Computed values

Experiment gives CO2 (alpha-CO2 (cubic), Pa-3) a highest zone-centre phonon of 2344 cm⁻¹ (film, 65 K, infrared transmission spectroscopy). According to CHGNet 0.3.0+D3(BJ) (machine-learned potential), carbon dioxide (space group No. 60) (1.5 GPa) (remark: without LO-TO splitting) has a highest phonon wavenumber at q = 0 (without LO–TO splitting) of 2375 cm-1.
According to PET-MAD-S 1.6 (machine-learned potential), WAlSe$_{4}$ (space group No. 12) (remark: without LO-TO splitting) has a highest phonon wavenumber at q = 0 (without LO–TO splitting) of 357 cm-1.
At the PET-OMAD-S (machine-learned potential) level, SnSiP$_{2}$ (space group No. 122) (remark: without LO-TO splitting) shows a highest phonon wavenumber at q = 0 (without LO–TO splitting) of 478 cm-1.
At the SevenNet-l3i5 (machine-learned potential) level, Mg$_{2}$Hg$_{2}$STe$_{3}$ (space group No. 160) (remark: without LO-TO splitting) shows a highest phonon wavenumber at q = 0 (without LO–TO splitting) of 318 cm-1.
At the PET-OMat-S+D3(BJ) (machine-learned potential) level, Mg5STe4 (space group Imm2) (remark: without LO-TO splitting) shows a highest phonon wavenumber at q = 0 (without LO–TO splitting) of 338 cm-1.
According to PBEsol, CsAgO$_{2}$ (space group No. 47) (remark: without LO-TO splitting) has a highest phonon wavenumber at q = 0 (without LO–TO splitting) of 550 cm-1.
At the PBEsol level, HfTaW$_{2}$Ge$_{2}$ (space group No. 99) (remark: without LO-TO splitting) shows a highest phonon wavenumber at q = 0 (without LO–TO splitting) of 255 cm-1.
At the PET-OMat-S (machine-learned potential) level, NaCrSe$_{2}$ (space group No. 164) (remark: without LO-TO splitting) shows a highest phonon wavenumber at q = 0 (without LO–TO splitting) of 257 cm-1.